| crystal | space group | system | theory | remark | result | expt. |
|---|---|---|---|---|---|---|
| monoclinic TaVO$_{5}$ | Pm | - | DFT-PBE | - | average volume per atom 12.9 Å³/atom | TaVO5 (Pnma): volume = 16.19 Å³/atom (diffraction) |
| Sr2Hg4TlIn | R-3m | -3.6% uniaxial strain along [0001], other dimensions held | DFT-PBEsol | - | calculated E$_{g}$ 0.00 eV | - |
| cadmium fluoride | - | 2D sheet | DFT-PBEsol | - | E$_{vac}$ − E$_{CBM}$ 4.87 eV | - |
| orthorhombic CaGdPt$_{2}$B$_{2}$ | Pmc2$_{1}$ | - | PBE+U | - | largest single-site spin moment (m$_{max}$) 6.950 μ_B | - |
| perovskite KCoF3 | Pm-3m | - | SCAN | - | N(E) within ~0.2 eV of E$_{F}$ 0.920 states/eV per atom; spin polarization near E$_{F}$ -100 %; largest single-site spin moment (m$_{max}$) 2.760 μ_B | ordered moment = 3.33 μB (powder, for Co, neutron diffraction) |
| Al2AsSb | P-4m2 | P222 order | DFT-PBEsol | - | unit-cell parameter a 4.191 Å; lattice parameter c 5.922 Å; density 4.002 g cm⁻³; average nearest-neighbor distance 2.534 Å | - |
| orthorhombic Ti$_{2}$GeO$_{6}$ | C222 | - | DFT-PBEsol | doubtful | conduction-band effective mass 1.57 m_0 | - |
| monoclinic Ge$_{6}$SSe$_{2}$Te$_{3}$ | C2 | -0.5% isotropic strain within the (001) plane | HSE06@PBE | doubtful: the step to a band edge, which was taken from another method's bands, may not hold here | calculated smallest direct gap 0.604 eV | - |
| rhombohedral ZnMnSSe | R3m | - | PET-OMat-S (machine-learned potential) | - | stiffness matrix element C44 22.65 GPa; highest zone-center phonon frequency of the computed cell 233.9 1/cm; ν (Hill average) 0.337; polycrystalline longitudinal elastic wave velocity v$_{l}$ 4.426 km s⁻¹; polycrystalline shear wave velocity 2.194 km s⁻¹; elastic-constant Debye temperature T$_{D}$ 277.8 K | - |
| monoclinic Mg$_{3}$Zn$_{2}$S$_{5}$ | C2/m | - | MACE-MPA-0 (machine-learned potential) | - | ΔE$_{f}$ -1.05 eV atom⁻¹ | - |
| orthorhombic CaAl$_{2}$HfO$_{6}$ | Imm2 | at 12 GPa | DFT-PBEsol | - | unit-cell parameter a 5.106 Å; length of lattice vector b 7.238 Å; lattice parameter c 5.093 Å; density 6.502 g cm⁻³; average nearest-neighbor distance 1.906 Å; shortest bond length from Hf to its first coordination sphere 2.050 Å | - |
| monoclinic GeSi$_{3}$O$_{8}$ | C2/m | +0.75% isotropic strain within the (100) plane | rigid-ion Morse (force field) | - | strain-induced change in total energy 1.779 meV per atom; average in-plane stress (tensile positive) 4.384 GPa | - |
| beta-iron monoboride | Pnma | +2% isotropic strain within the (001) plane | DFT-PBE | - | net magnetization 0.60 μB/atom | unstrained FeB (FeB type, Pnma): saturation moment per atom = 0.56 μB (bulk magnetic measurements) |
| Bi2CdPb | #115 | - | DFT (LDA) | - | density 10.84 g cm⁻³; average nearest-neighbor distance 3.165 Å; unit-cell parameter a 4.831 Å; lattice parameter c 4.840 Å; average Pb-site bond length (8 nearest neighbors) 3.290 Å | - |
| trigonal MoVS$_{3}$Se | P3m1 | -0.75% uniaxial deformation along [1$\bar{1}$00] | PBE+D3(BJ) | - | average strain perpendicular to the loading direction 0.150 % | - |
| Al4PAs3 | Pmm2 | +0.75% biaxial strain in the (001) plane | PET-MAD-S 1.6+D3(BJ) (machine-learned potential) | - | strain-induced change in total energy 0.841 meV per atom; average in-plane stress (tensile positive) 0.812 GPa | - |
| CdGa2As2 | Cmmm | at 4 GPa | r2SCAN+D3(BJ) | - | unit-cell parameter a 3.716 Å; length of lattice vector b 19.13 Å; lattice parameter c 2.688 Å; density 6.981 g cm⁻³; average nearest-neighbor distance 2.583 Å; shortest bond length from Ga to its first coordination sphere 2.557 Å | - |
| NbSiP | P4/nmm | on the lattice of NbSiAs | PET-OMat-S (machine-learned potential) | - | polycrystalline shear modulus in the Voigt-Reuss-Hill approximation 92.11 GPa; polycrystalline Young's modulus (Hill) 222.1 GPa; stiffness matrix element C11 241.3 GPa; stiffness matrix element C12 69.98 GPa; stiffness matrix element C13 53.88 GPa; stiffness matrix element C33 294.3 GPa | - |
| tetragonal KNa$_{2}$SbI$_{6}$ | P4/m | - | DFT-PBE | - | ΔE$_{f}$ -0.92 eV atom⁻¹ | - |
| rhombohedral WSSe | R3m | - | GFN1-xTB (tight binding) | - | calculated smallest direct gap 2.138 eV | WSSe (alloy, P63/mmc): optical gap = 1.77 eV (1 layer, micro-photoluminescence peak) |
| hexagonal MgZnSe$_{2}$ | P6$_{3}$mc | - | PET-MAD-S 1.6 (machine-learned potential) | - | B$_{0}$ 53 GPa | - |
| CoPd | R-3m | +0.75% uniaxial strain along [0001] | DFT-PBE | - | N(E) within ~0.2 eV of E$_{F}$ 1.167 states/eV per atom; Fermi velocity averaged over the Fermi surface 3.396 10⁵ m/s; spin polarization near E$_{F}$ -75.22 %; largest single-site spin moment (m$_{max}$) 1.927 μ_B; strain-induced change in total energy 0.646 meV per atom; applied uniaxial stress (σ > 0 for tension) 2.115 GPa | unstrained Co0.5Pd0.5 (alloy, Fm-3m): ordered moment = 1.97 μB (for Co, magnetic diffuse neutron scattering) |
| arsenic triselenide | - | 2D sheet, +0.8% uniaxial strain along the shortest lattice vector | DFT (LDA) | - | ionization potential (IP) 5.43 eV | - |
| hexagonal ScPbAsI$_{2}$ | P$\bar{6}$m2 | - | rVV10 | without LO-TO splitting | maximum zone-center phonon frequency (no LO-TO splitting) 290 1/cm | - |